Within GGA-PBEsol, Sc3As2 (space group R-3m) is found to have a volume of 22.0 Å³ per atom. Experiment gives Sc3As2 (Pnma) a volume of 20.49 Å³/atom (diffraction).
Within GGA-PBEsol, MgMoO4 (space group I41/amd) is found to have a volume of 12.5 Å³ per atom. In experiments on MgMoO4 (C2/m), the volume is 13.23 Å³/atom (293 K, diffraction).
Within GGA-PBEsol, BaCd2AuZn (space group I4mm) is found to have a volume of 24.2 Å³ per atom.
hexagonal-diamond Ge (space group P63/mmc) (+3% [1-100] uniaxial strain) was studied in GGA-PBEsol, where its volume equals 23.2 Å³ per atom. When unstrained Ge (Fd-3m) is measured, the volume is 22.64 Å³/atom (298 K, diffraction).